Crystal	Symmetry	System	Theory	Remark	Result	experiment
O$_{12}$Ru$_7$Si$_2$	C2/c	-	GGA-PBEsol	without LO-TO splitting	top zone-centre optical mode 897 cm^-1	-
AsSb	Pmma	Pmma chemical order, 33% hetero-pairs	TM	doubtful	D(E) averaged from about 0.4 eV below to about 0.4 eV above E$_F$ 0.213 states/eV per atom	-
C$_3$H$_4$I$_2$O$_2$	P2$_1$/c	at 0.5 gigapascals	r2SCAN+D3(BJ)-ATM	-	V/N 16 Å³ per atom	C3H4I2O2 (P21/c) at ambient pressure: volume = 16.35 Å³/atom (130 K, diffraction)
Co$_2$Ir$_3$	Cmmm	-	GGA-PBEsol	-	magnetization M 0.7 μB/atom	-